Simulation summary

We ran hybrid DFT (HSE06) on trigonal Sn₂HfS₅Se in #156 and found that its calculated bandgap is 1.37 eV.

When Al8P7As in Cm is calculated with DFT-PBE, the calculated bandgap is 0.60 eV.

When monoclinic ScTaO₄ in #4 ((100) plane strained biaxially by +1.5%) is calculated with hybrid DFT (HSE06), the calculated bandgap is 4.63 eV.

We ran rev-vdW-DF2 on trigonal AuTlAsCl in #156 (at 2 gigapascals) and found that its calculated bandgap is 0.00 eV.

We ran DFT (LDA) on PtAlPb in Imma and found that its calculated bandgap is 0.00 eV.

When orthorhombic GaAl₂N₃ in #36 ((001) biaxial strain, ε_∥ = -2.4%, ε_⊥ = 0) is calculated with WC, the calculated bandgap is 3.66 eV. Experimentally, GaAl2N3 (alloy, P63mc) has a band gap of 4.87 eV (film, optical transmittance and reflectance).

We ran HSE06@PBE on trigonal GeSi₅ in #156 ((0001) plane strained biaxially by -1%) and found that its calculated bandgap is 0.92 eV.

When hexagonal MoSSe in #187 is calculated with HSE06@PBE, the calculated bandgap is 1.15 eV. Experimentally, MoSSe (P3m1) has a band gap of 1.96 eV (film, 1 layer, 13 K, scanning tunnelling spectroscopy).

We ran DFT (LDA) on B1 CaSe and found that its calculated bandgap is 1.71 eV. Experiment gives it a band gap of 3.85 eV (NaCl type, single crystal, 2 K, indirect, X conduction band to Γ valence band).

We ran DFT-PBEsol on Ga3V3N8 in P-6 (-0.8% uniaxial strain along [11-20]) (remark: doubtful: the gap is so narrow that the bands may be crossed or inverted) and found that its calculated bandgap is 0.05 eV.

When hexagonal Al₆N₅P in #187 is calculated with HSE06@PBE, the calculated bandgap is 2.25 eV.

We ran DFT-PBE on SrCaSnZrO6 in F-43m and found that its calculated bandgap is 3.93 eV.

We ran DFT-PBEsol on Mg4Ir10CoNiB4 in P4/m and found that its calculated bandgap is 0.00 eV.

When zinc-blende GaAs in F-43m (+2% biaxial strain in the (110) plane, other dimensions held) is calculated with DFT-PBEsol (remark: doubtful: the gap is so narrow that the bands may be crossed or inverted), the calculated bandgap is 0.05 eV. Experiment gives unstrained GaAs (sphalerite, F-43m) a band gap of 1.42 eV (298 K).

We ran HSE06@PBE on hexagonal K₅NaTe₃ in #189 (in the unit cell of K₅NaSe₃) and found that its calculated bandgap is 2.10 eV.

We ran DFT-PBEsol on rhombohedral Li₂NbBiO₆ in #148 ((0001) plane strained biaxially by +2.4%) and found that its calculated bandgap is 1.37 eV.

We ran PBE0@PBE on rhombohedral MgZnO₂ in #166 and found that its calculated bandgap is 4.87 eV. Measurements on Mg0.5Zn0.5O (alloy) find a band gap of 4.5 eV (film, metastable solid solution).

When hexagonal PdSb in #194 (from an initial WZ structure) is calculated with LDA (VWN), the calculated bandgap is 0.00 eV. In experiments on PdSb (B8_1, P63/mmc), the band gap is 0 eV (a metal, no gap).

When hexagonal Al₂SbF in #187 (in the unit cell of Ga₂SbF) is calculated with r2SCAN+rVV10, the calculated bandgap is 0.00 eV.

When tetragonal AlPS₄ in #112 is calculated with GW (G0W0@PBE), the calculated bandgap is 4.03 eV.

When LaNi2P2 in I4/mmm (-2% uniaxial strain along [110]) is calculated with DFT-PBE, the calculated bandgap is 0.00 eV. Measurements on unstrained LaNi2P2 (I4/mmm) find a band gap of 0 eV (metallic, no gap).

When hexagonal NbReS₄ in #187 is calculated with vdW-DF, the calculated bandgap is 0.00 eV. In the lab, NbReS4 (alloy, P-6m2) shows an optical gap of 1.03 eV (1 layer, FTIR absorption onset).

When orthorhombic GeTi₂O₆ in #21 (in the unit cell of GeHf₂O₆) is calculated with DFT (r2SCAN), the calculated bandgap is 3.27 eV.

We ran DFT-PBE on monoclinic Cu₂CoSnSe₄ in #5 ((001) plane strained biaxially by +2%) and found that its calculated bandgap is 0.00 eV.